First-principles data

Na2Fe2OSe2 (I4/mmm), parallel spin configuration | DFT (LDA) | largest atomic spin magnetic moment: 2.260 μB; vs experimental value: Na2Fe2OSe2 (I4/mmm): ordered moment = 3 μB (powder, for Fe, 57Fe Mössbauer hyperfine field extrapolated to 0 K)
Mn3GeN2 (P63/mmc) | DFT-r2SCAN | total magnetic moment per atom: 1.8 μB/atom
otavite (cadmium carbonate) (R-3c) | vdW-DF2 | atomic volume: 13 Å³ per atom; vs experimental value: volume = 11.39 Å³/atom (diffraction)
CdTiN2 (I-42d) | DFT-HSE06 | calculated energy gap: 2.8 eV
ordered In0.5Al0.5P0.5As0.5 (Pmm2), under 1.5 GPa | AM05 | electron band mass: 0.30 m_e
TiNi4 (R-3m) | DFT-r2SCAN | density: 8.153 g/cm³ | avg. NN distance r_NN: 2.478 Å | unit-cell parameter a: 2.543 Å | c-axis length: 30.83 Å | mean distance d_avg of the 12 nearest atoms from the Ti site: 2.579 Å
ordered In0.5Ga1.5NAs (Cmm2) | OFR2 | atomic volume: 17 Å³ per atom
ordered CoAsTe0.75Se0.25 (R3), in the unit cell of Ir4As4Te3Se | DFT-r2SCAN | directionally averaged hole effective mass (harmonic mean): 0.352 m_e